Calculated properties

We ran optB88-vdW on L12 HfIr<sub>3</sub> (remark: without LO-TO splitting) and found that its highest phonon wavenumber at q = 0 (without LO–TO splitting) is 170 cm⁻¹.
We ran r2SCAN meta-GGA on trigonal MgCdSSe (P3m1) (+3% biaxial strain in the (0001) plane, other dimensions held) (remark: without LO-TO splitting) and found that its highest phonon wavenumber at q = 0 (without LO–TO splitting) is 316 cm⁻¹.
When monoclinic SnTaNbO<sub>6</sub> (Cm) (+0.5% biaxial strain in the (001) plane) is calculated with HSE06 hybrid DFT (remark: without LO-TO splitting), the highest phonon wavenumber at q = 0 (without LO–TO splitting) is 889 cm⁻¹.
When cubic LiYPdSn (F-43m) is calculated with PET-OMat-S (machine-learned potential) (remark: without LO-TO splitting), the highest phonon wavenumber at q = 0 (without LO–TO splitting) is 326 cm⁻¹.
When monoclinic magnesium pyrovanadate (C2/m) (-1% biaxial strain in the (100) plane) is calculated with GGA-PBEsol (remark: without LO-TO splitting), the highest phonon wavenumber at q = 0 (without LO–TO splitting) is 920 cm⁻¹.
When tetragonal ZrPtGe<sub>2</sub> (P4/nmm) is calculated with MACE-MPA-0 (machine-learned potential) (remark: without LO-TO splitting), the highest phonon wavenumber at q = 0 (without LO–TO splitting) is 218 cm⁻¹.
When tetragonal MoNi<sub>2</sub>Ru (P4/mmm) is calculated with GGA-PBEsol (remark: without LO-TO splitting), the highest phonon wavenumber at q = 0 (without LO–TO splitting) is 251 cm⁻¹.
We ran PBEsol+D3(BJ) on LaFBr2 (P63/mmc) (-1.5% uniaxial strain along [11-20]) (remark: doubtful: it relaxed to a cell whose proportions differ from the given one's by over 8%; without LO-TO splitting) and found that its highest phonon wavenumber at q = 0 (without LO–TO splitting) is 363 cm⁻¹.
When tetragonal W<sub>3</sub>IrPt<sub>2</sub> (P4/mmm) is calculated with PET-OMat-S (machine-learned potential) (remark: without LO-TO splitting), the highest phonon wavenumber at q = 0 (without LO–TO splitting) is 184 cm⁻¹.
When InSe (C2/m) is calculated with HSE06+D3 (remark: without LO-TO splitting), the highest phonon wavenumber at q = 0 (without LO–TO splitting) is 228 cm⁻¹. In experiments on InSe (gamma (layered), R3m), the highest zone-centre phonon is 227 cm⁻¹ (Raman).
We ran r2SCAN meta-GGA on orthorhombic InAl<sub>2</sub>Sb<sub>3</sub> (Imm2) (remark: without LO-TO splitting) and found that its highest phonon wavenumber at q = 0 (without LO–TO splitting) is 309 cm⁻¹.
When trigonal SnBi<sub>4</sub>S<sub>7</sub> (P-3m1) (+1.2% uniaxial strain along [11-20]) is calculated with rVV10 (remark: without LO-TO splitting), the highest phonon wavenumber at q = 0 (without LO–TO splitting) is 246 cm⁻¹.
We ran GGA-PBEsol on cubic Sr<sub>3</sub>AlO (Pm-3m) (remark: without LO-TO splitting) and found that its highest phonon wavenumber at q = 0 (without LO–TO splitting) is 233 cm⁻¹.
We ran MACE-MPA-0 (machine-learned potential) on RuAsTe (P21/c) (remark: without LO-TO splitting) and found that its highest phonon wavenumber at q = 0 (without LO–TO splitting) is 275 cm⁻¹.
When trigonal Sr<sub>3</sub>Fe<sub>2</sub>PbO<sub>9</sub> (P-3m1) is calculated with r2SCAN meta-GGA (remark: without LO-TO splitting), the highest phonon wavenumber at q = 0 (without LO–TO splitting) is 727 cm⁻¹.
When cubic CrFe<sub>4</sub>Cu (F-43m) is calculated with PET-OMat-S (machine-learned potential) (remark: without LO-TO splitting), the highest phonon wavenumber at q = 0 (without LO–TO splitting) is 403 cm⁻¹.